DFT results

* TaMoCoRh in Pmmm: DFT (PBEsol) K_0 268 GPa
* Cu3Au-type NbIr₃: DFT (PBEsol) atomic volume 15 Å³/atom [expt.: volume 14.72 Å³/atom (diffraction)]
* Fe₄Pt₆CoNi in P4/mmm, 2 + 2 superlattice: r2SCAN meta-GGA formation energy per atom -0.3 eV per atom
* LaPtGe2 in Cmcm: DFT (PBEsol) atomic volume 21 Å³/atom
* Ag₂ZnCdInGa in Pm, 1 + 1 superlattice: MACE-MPA-0 (machine-learned potential) (remark: doubtful: it relaxed to a cell whose proportions differ from the given one's by over 8%) highest zone-center phonon frequency of the computed cell 133.5 1/cm
* HfZrGe2 in P21/m, 4 + 4 superlattice: DFT (PBEsol) atomic volume 18 Å³/atom
* RbNdS₂ in R3̄m: DFT (PBEsol) a-axis lattice constant 4.142 angstrom, unit-cell parameter c 22.62 angstrom, calculated density 4.355 g/cm3, average distance from each atom to its closest neighbor 2.935 angstrom, average distance between Nd and its 6 nearest neighbours 2.808 angstrom [expt.: a = 4.194, c = 22.894 Å]
* RuWCo₂ in Pmm2, 1 + 1 superlattice: PET-OMat-S (machine-learned potential) K_0 260 GPa